* Al (I4/mmm, No. 139): PBEsol cell volume per atom 16.2 A^3/atom; vs experiment: Al (Fm-3m): volume = 16.60 Å³/atom (diffraction)
* hcp Co(0001) slab, film thickness 15.9 Å: PBE vacuum work function 4.99 eV; vs experiment: work function = 5.1 eV (hcp, (0001) face, 300 K, photoemission)
* gallium aluminum nitride (GaAl3N4) (Cm, No. 8), (010) surface, film thickness 4.7 Å: PET-OMAD-S (machine-learned potential) specific surface energy 2.29 J/m^2
* Ga2SeS, neutral Se-on-Ga antisite (next to 1 Ga, 1 S and 2 Se) in a sheet, 36-atom cell: PBE out-of-plane distance between the outermost atoms 5.615 Å, average outward displacement of the defect's nearest neighbors 0.208 Å, maximum atomic displacement in the host lattice 0.646 Å
* Sb3ScSe2Te4, freestanding sheet: HSE06 calculated largest energy gap near the Fermi level 1.234 eV, calculated HOMO-LUMO gap 1.234 eV
* Te (Pm-3m), (001) surface, 16.0 Å film: PBE near-Fermi-level density of states (DOS, window half-width ≈ 0.2 eV) 0.633 states/eV per atom
* gallium aluminum arsenide (Ga4AlAs5) (R3m, No. 160): optB88-vdW calculated bandgap energy 0.26 eV; vs experiment: Al0.2Ga0.8As (alloy, F-43m): band gap = 1.76 eV (film, low temperature, -400 mV bias, photocurrent onset)
* tantalum molybdenum oxide (Ta2MoO8), freestanding sheet: r2SCAN+D3(BJ) (remark: doubtful) harmonic mean of the directional hole effective masses 4.870 m_0
* wurtzite CdS(11-20) slab, film thickness 4.2 Å: PBE0@PBE IP 7.22 eV; vs experiment: CdS (P63mc): ionisation energy = 7.21 eV
* Hf4AgZnGa6 (C2/m): PBEsol mean Ga–neighbor distance (6 nearest neighbors) 2.609 Å
* WMo intermetallic (Cmmm, No. 65), (100) surface, film thickness 9.4 Å: PBEsol specific surface energy 3.95 J/m^2
* Cr2Te3 (R-3): PBEsol unit-cell parameter a 6.768 Å, c-axis length 17.92 Å, mass density 6.823 g/cm³, nearest-neighbor distance averaged over all atoms 2.683 Å, minimum atomic pair distance r_min 2.679 Å; vs experiment: Cr2Te3 (P-31c): density = 7 g/cm³